DFT results

trigonal Ge₃S₃Se₂Te [P3m1, No. 156], in the Hf₃S₃Se₂Te lattice | r2SCAN+rVV10 | density of states N(E) averaged over approximately EF ± 0.2 eV 0.209 states/eV per atom
NaZn2GaO4 [I-42m] | PBEsol+U | static dielectric constant κ 7.6
rhombohedral Co₂Ge₂Ni [R3m, No. 160] | DFT-r2SCAN (remark: without LO-TO splitting) | highest optical phonon frequency at Γ 280 cm⁻¹
tetragonal AlBa₆GaO₁₀ [I4̄2m, No. 121] | HISS | V/N 16.8 Å^3/atom
orthorhombic AlS₄W [Cmmm, No. 65] | DFT-HSE06 | density of states N(E) averaged over approximately EF ± 0.4 eV 0.413 states/eV per atom
tetragonal Cu₂V₃ [I4/mmm, No. 139], at a pressure of 6 GPa | r2SCAN+D3(BJ) | density of states N(E) averaged over approximately EF ± 0.2 eV 0.666 states/eV per atom
HgZnCdSe3 [Cc], -1% uniaxial strain along [010] | DFT-HSE06 | lowest ω_opt(Γ) (< 0 if imaginary) 30.04 cm⁻¹
hexagonal FrLaO₂ [P6₃/mmc, No. 194], in the FrYO₂ lattice | r2SCAN+D3(BJ)-ATM | static dielectric constant κ 15.4
Ta6VCr2Co3 [Immm] | AM05 | density of states N(E) averaged over approximately EF ± 0.4 eV 0.888 states/eV per atom | spin polarization near the Fermi level 14.03 % | maximum local spin moment 0.822 μB
cubic Ga₂Mg₆N [Fm3̄m, No. 225] | PET-OMAD-S (machine-learned potential) | compression modulus 55 GPa
tetragonal AuTi₇ [P4/mmm, No. 123] | DFT-PBEsol | compression modulus 126 GPa
rhombohedral AgScSeTe [R3̄m, No. 166] | DFT-r2SCAN | V/N 24.9 Å^3/atom
hexagonal Pt₃Zn [P6̄m2, No. 187] | DFT-r2SCAN | V/N 14.8 Å^3/atom; vs experiment: Pt3Zn (Pm-3m): volume 14.75 Å³/atom (diffraction)
hexagonal Cu₃Ni₂Zn [P6/mmm, No. 191] | AM05 | density of states N(E) averaged over approximately EF ± 0.2 eV 0.484 states/eV per atom
Sn3S2Se4 [P3m1] | rVV10 | V/N 25.9 Å^3/atom
2H delafossite copper aluminum oxide | DFT-PBEsol | mean κ_lat (T = 300 K) 60.99 W m-1 K-1 | basal-plane (⊥ c) lattice thermal conductivity at T = 300 K 54.20 W m-1 K-1 | phonon thermal conductivity along the c-axis at 300 K 74.56 W m-1 K-1 | Tr(κL)/3 at 300 K with zero isotopic mass variance 61.82 W m-1 K-1; vs experiment: CuAlO2 (delafossite, R-3m): thermal conductivity 3.5 W/(m K) (298 K), thermal conductivity 3.5 W/(m K) (298 K, bulk material)
Bi2ScAlO6 [R3], +1.5% biaxial strain in the (0001) plane, other dimensions held | DFT-PBEsol (remark: without LO-TO splitting) | highest optical phonon frequency at Γ 666 cm⁻¹
orthorhombic Hf₃Ir₆Mg₂Mn [Immm, No. 71] | DFT-PBEsol | compression modulus 211 GPa
V2CGe [R3m] | DFT-PBEsol | V/N 11.5 Å^3/atom
orthorhombic Ge₆PdPtSr₂ [Amm2, No. 38] | DFT-PBEsol | lowest ω_opt(Γ) (< 0 if imaginary) 79.22 cm⁻¹
orthorhombic cobalt phosphosulfide [Pmn2₁, No. 31] | PBEsol+DMFT | largest long-lived d-shell local moment in the paramagnetic state 0.000 μB | max. instantaneous d moment 1.306 μB
monoclinic Nb₂PdS₄Se₂ [C2/m, No. 12], -1% [010] uniaxial strain | HSE06+D3(BJ) | density of states N(E) averaged over approximately EF ± 0.2 eV 0.127 states/eV per atom | energy difference ΔE with respect to the unstrained lattice 0.947 meV atom⁻¹ | longitudinal stress in uniaxial tension (+) or compression (−) -1.720 GPa
tetragonal Mg₄SSe₂Te [P4̄m2, No. 115], +1.6% [110] uniaxial strain, lateral dimensions fixed | r2SCAN0 | calculated lowest direct band-gap energy E_dir 3.924 eV
In4AlSb5 [I-4m2], +1.5% shear strain between [110] and [001] | HISS | calculated energy gap 1.03 eV
W4Si7Ge [Imm2] | DFT-r2SCAN | V/N 13.6 Å^3/atom
cubic Mg₂Se₄Si [Fd3̄m, No. 227] | OFR2 | electron effective mass 0.08 m₀
orthorhombic MgMnPt₂ [Pmmm, No. 47], at a pressure of 4.5 GPa | DFT-HSE06 | V/N 15.0 Å^3/atom
trigonal In₄NP₂Sb [P3m1, No. 156] | DFT-HSE06 (remark: without LO-TO splitting) | highest optical phonon frequency at Γ 531 cm⁻¹
orthorhombic CaMgO₆Pd₂ [Amm2, No. 38] | DFT (LDA) (remark: doubtful) | reciprocal of the direction-averaged inverse hole effective mass 2.242 m₀
zinc-blende gallium nitride | DFT-r2SCAN (remark: without LO-TO splitting) | highest optical phonon frequency at Γ 551 cm⁻¹; vs experiment: highest zone-centre phonon 552 cm⁻¹
tetragonal magnesium sulfide [P4₂/mnm, No. 136], under biaxial strain of -2% in the (110) plane | DFT-r2SCAN | cell parameter a 6.812 Å | c-axis lattice parameter 3.978 Å | density 2.030 g/cm^3 | mean nearest-neighbour distance 2.405 Å | distance from sulfur to the closest atom in its first coordination shell 2.395 Å | maximum first-shell S–neighbour separation r_max 2.452 Å; vs experiment: unstrained MgS (cubic, Fm-3m): density 2.68 g/cm³ (theoretical density)
rhombohedral Hg₃S₂Se [R3m, No. 160] | SevenNet-0 (machine-learned potential) | GH 11.48 GPa | VRH-averaged elastic modulus E 31.78 GPa | elastic modulus C11 61.94 GPa | elastic modulus C12 40.27 GPa | elastic modulus C13 33.57 GPa | elastic modulus C33 72.08 GPa